Computed values

PBE+D3(BJ) run on NiNb2S5 [Cmcm], -1.5% biaxial strain in the (010) plane finished: average DOS within approximately ±0.4 eV of the Fermi level = 0.292 states/eV per atom, E(ε) − E(0) = 4.380 meV/atom, mean in-plane normal stress in the tension-positive convention = -2.372 GPa
GGA-PBE run on monoclinic TaPtS4 [P2/m], on the lattice of VPtS4 finished: average DOS within approximately ±0.2 eV of the Fermi level = 0.572 states/eV per atom
r²SCAN run on monoclinic Cu2InGaO4 [P2/m], -3% uniaxial strain along [100], other dimensions held finished: me* = 0.50 mₑ
r²SCAN run on Li2CoCr3O8 [P-1] finished: largest atomic spin magnetic moment = 2.730 μ_B
RPBE run on cubic rubidium chloride [Pm-3m], -1.2% biaxial strain in the (110) plane finished: E(ε) − E(0) = 0.619 meV/atom, mean in-plane normal stress in the tension-positive convention = -0.256 GPa
GGA-PBE run on cubic perovskite yttrium orthoaluminate finished: elastic modulus C44 = 146.5 GPa
LDA+SOC run on trigonal RbAu3Se2 [P-3m1], +2.4% biaxial strain in the (0001) plane finished: hole conductivity effective mass (directional harmonic mean) = 0.418 mₑ
GGA-PBEsol run on rock-salt YAs [Fm-3m] finished: lattice parameter a = 5.746 angstrom, mass density = 5.737 g/cm³, mean distance to the closest neighbouring atom = 2.873 angstrom, smallest first-neighbour distance of arsenic = 2.873 angstrom, distance from As to its farthest first-shell neighbor = 2.873 angstrom; vs measured: a = 5.786 Å (NaCl type), density 5.59 g/cm³ (cubic)
LDA run on cubic Ba2ZrTiO6 [Fm-3m] (remark: doubtful) finished: hole conductivity effective mass (directional harmonic mean) = 1.175 mₑ
r²SCAN+SOC run on orthorhombic MgSnSiO5 [Amm2], +0.8% uniaxial strain along [001] finished: me* = 0.38 mₑ
GGA-PBEsol run on Al4P3As [R3m], +1% uniaxial strain along [11-20] finished: hole conductivity effective mass (directional harmonic mean) = 0.367 mₑ, E(ε) − E(0) = 0.741 meV/atom, uniaxial stress σ (positive in tension) = 1.158 GPa
HSE06 run on monoclinic Cd2InVO6 [C2/m], +2% uniaxial strain along [001] finished: calculated band gap Eg = 2.5 eV
GGA-PBE run on rhombohedral Ga4AlIn3P8 [R3m] finished: calculated band gap Eg = 0.8 eV
GGA-PBE run on Mn2Co3Ni3 [P-4m2] (remark: doubtful) finished: net magnetic moment μ = 1.3 μB per atom
GGA-PBEsol run on PtMn [P4/mmm], +1% biaxial strain in the (110) plane (remark: not the ground state) finished: volume = 15 Å3/atom; vs measured: unstrained PtMn (P4/mmm): volume 13.79 Å³/atom (diffraction)
GGA-PBE run on orthorhombic NbV3O8 [Cmmm] finished: volume = 11 Å3/atom
r²SCAN run on rhombohedral CoNiGe4 [R-3m] finished: mass density = 7.612 g/cm³, mean distance to the closest neighbouring atom = 2.419 angstrom, lattice parameter a = 3.977 angstrom, lattice constant c = 19.50 angstrom, average Co-site bond length (8 nearest neighbors) = 2.421 angstrom
GGA-PBE run on cubic SnHg3Hf4O12 [Im-3] (remark: doubtful: it includes the strain energy of another functional's geometry) finished: E_f = -2.2 eV per atom
r²SCAN+D3(BJ) run on triclinic In2Ge4O11 [P-1] finished: E_f = -1.7 eV per atom
PW91 run on KS [P-62m] finished: volume = 31 Å3/atom
GGA-PBEsol run on wurtzite gallium arsenide finished: lowest optical phonon frequency at Γ (imaginary shown as negative) = 53.85 cm-1
GGA-PBE run on RbLaRu2O6 [P4/mmm] finished: mass density = 6.906 g/cm³, mean distance to the closest neighbouring atom = 2.127 angstrom, lattice parameter a = 4.034 angstrom, lattice constant c = 7.720 angstrom, average Rb-site bond length (12 nearest neighbors) = 2.930 angstrom
LDA run on AuSn2 [Fm-3m] finished: volume = 24 Å3/atom; vs measured: AuSn2 (Pbca): volume 23.88 Å³/atom (diffraction)
GGA-PBEsol run on M'-yttrium tantalate [P2/c], +0.5% biaxial strain in the (100) plane finished: volume = 12 Å3/atom; vs measured: unstrained YTaO4 (P2/c): volume 12.25 Å³/atom (diffraction)